At the PBEsol level, a NaLiNb2Se4(10-10) slab [No. 164] (thickness t = 6.1 Å) shows a surface formation energy of 1.15 J m-2. According to PBEsol, a Pu2Pt2In(100) slab [No. 127] (thickness t = 3.8 Å) (remark: not the ground state; doubtful: the result may have an error that comes from the set-up or the analysis) has a largest local magnetic moment (spin contribution) of 4.986 Bohr magnetons. According to AM05, a neutral Na monovacancy (11-fold site) in CsNa2Bi [No. 164] (supercell of 32 atoms) has a theoretical highest occupied to lowest unoccupied eigenvalue gap of 0.000 eV. According to HSE06, a neutral Ga monovacancy in MgGaSnN3 [No. 9] (supercell of 36 atoms) has a theoretical largest eigenvalue gap in the neighborhood of the Fermi level of 1.421 eV, a theoretical highest occupied to lowest unoccupied eigenvalue gap of 1.421 eV, a net μ_spin per cell of 3 Bohr magnetons and a largest local magnetic moment (spin contribution) of 0.718 Bohr magnetons. According to r²SCAN+SOC, a Sc3Hf4Zr4(110) slab [No. 71] (thickness t = 7.7 Å) has a N(E) within ~0.2 eV of E_F of 1.567 states/eV per atom. According to PBEsol, substitutional Rh on the Al site in Ti3Al (trititanium aluminide) [No. 194] (1 in every 6 substituted) has a substitutional energy of 0.45 eV. According to PBEsol, a Mg2LaPt(010) slab [No. 63] (thickness t = 5.2 Å) has a WF of 2.80 eV. According to mBEEF, ZrPdHg2 [No. 123] (remark: doubtful: the cell and its end members may not have kept one structure) has a ZrHg–PdHg mixing energy (P4/mmm endmembers as reference) of 32.46 meV per atom. At the AM05 level, PbGeGa2F10 [No. 5] shows an average electron effective mass of 0.62 m0. At the r2SCAN level, the (10-10) surface of Sc3IrO [R-3c] (7.0 Å film) shows a N(E) within ~0.2 eV of E_F of 0.684 states/eV per atom. At the EAM (force field) level, Ti2TaW2Mo4 [C2/m] shows a lowest ω_opt(Γ) (< 0 if imaginary) of 100.6 cm-1. According to HSE06, Ta5Nb2C7 [No. 166] has a formation energy per atom of -0.73 eV atom⁻¹. According to PBEsol, a CrTaC2(110) slab [No. 123] (thickness t = 10.8 Å) (remark: doubtful) has a theoretical bandgap energy of 0.00 eV. According to HSE06, the (11-20) surface of Ti (titanium) [No. 166] (thickness t = 7.2 Å) has a WF of 3.34 eV. As measured, Ti (P63/mmc) has a work function of 4.3 eV (typical literature value). According to r2SCAN, substitutional Cu on the Fe site (next to 4 Co, 4 Fe, 2 Ni and 2 Pt) in Fe4CoPtNi2 [No. 25] (1 in every 16 substituted) (remark: doubtful: the cells may differ in a second way, such as a distortion that only some of them made, so their differences needn't come from the stated change) has a N(E) within ~0.4 eV of E_F of 0.626 states/eV per atom and a spin polarization around the Fermi energy of -59.47 %. According to PBEsol, In3Ga3P2As4 [No. 21] has a theoretical bandgap energy of 0.15 eV. At the HLE17 level, a Ge3Si(110) slab [No. 11] (10.1 Å thick hydrogen-passivated film) shows an electron affinity χ of 4.47 eV. At the r²SCAN+SOC level, Hf2TaAlC3 [R3m] shows a N(E) within ~0.4 eV of E_F of 0.308 states/eV per atom. According to HSE06, MgGa2Te4 [C2] has a theoretical bandgap energy of 2.26 eV. According to vdW-DF2, SrSn2O3 [No. 63] has a hole effective mass (harmonic mean over directions) of 0.406 m0. At the optB88-vdW level, the (111) surface of ceria (ceric oxide) [No. 225] (thickness t = 6.2 Å) shows an ionization potential of 6.37 eV. In experiments on CeO2 (Fm-3m), the ionisation energy is 7.7 eV (film, (111) face, photoelectron spectroscopy). At the SCAN+rVV10 level, a (0001)-cut slab of TiZn3 (approximately 8 Å thick, with Pt on the outermost Zn sites) shows a N(E) within ~0.2 eV of E_F of 0.540 states/eV per atom. At the MS-PBEl level, a Ti2In(010) slab [No. 63] (thickness t = 14.4 Å) shows a N(E) within ~0.2 eV of E_F of 1.183 states/eV per atom. At the HSE06 level, a neutral Sc vacancy in ScRh3B4 [P63/m] (32-atom cell) shows a N(E) within ~0.4 eV of E_F of 0.204 states/eV per atom.